Calculated properties

CN in #58, [010] axis strained uniaxially by +0.5% | DFT-PBEsol (remark: without LO-TO splitting) | maximum zone-center phonon frequency (no LO-TO splitting): 1329 1/cm; vs measured: unstrained CN (Pbca): highest zone-centre phonon 2340 cm⁻¹ (20 K, Raman spectroscopy)